Calculated properties

We ran HSE on Y2CSe in P6_3/mmc and found that its theoretical direct gap Eg,dir is 1.003 eV.

When AuCdAlTe3 (gold cadmium aluminum telluride) in Cm is calculated with HSE, the theoretical direct gap Eg,dir is 0.740 eV.

Experimentally, unstrained Na3Sb (P63/mmc) has a volume of 29.48 Å³/atom (diffraction). When cubic Na3Sb in Fm-3m (-1% uniaxial strain along [001]) is calculated with DFT-LDA, the V/N is 24.3 Å^3/atom.

We ran r2SCANh on BaNiCl6 (barium nickel chloride) in R-3m and found that its V/N is 24.4 Å^3/atom.

When Li4PbSb2 (lithium lead antimonide) in R-3m is calculated with HSE, the E_form is -0.54 eV atom⁻¹.

When LaAuOS in P4/nmm is calculated with GGA-PBEsol, the electron band mass is 0.20 m_e.

When TiMnRhSi in F-43m is calculated with HSEsol, the compression modulus is 259 GPa.

We ran HSE on L-Mg2NF (remark: doubtful: it includes the strain energy of another functional's geometry) and found that its E_form is -1.91 eV atom⁻¹.

We ran DFT-LDA on CaGeI4 in C2/m and found that its theoretical direct gap Eg,dir is 2.380 eV.

We ran HSE on Sr2CaMgZn2N4 in Amm2 (remark: doubtful: the cell and its end members may not have kept one structure) and found that its mixing enthalpy with respect to I4mm SrCaZnN2 and I4mm SrMgZnN2 is 4.328 meV per atom.

We ran HSE on Cr2Ni intermetallic in Fmmm and found that its theoretical band gap is 0.00 eV.

In the lab, AuCu (AuCu I, P4/mmm) shows a formation enthalpy of -17.9 kJ/mol (298 K). We ran DFT-LDA on AuCu intermetallic in I4_1/amd (remark: doubtful: it includes the strain energy of another functional's geometry) and found that its E_form is -0.02 eV atom⁻¹.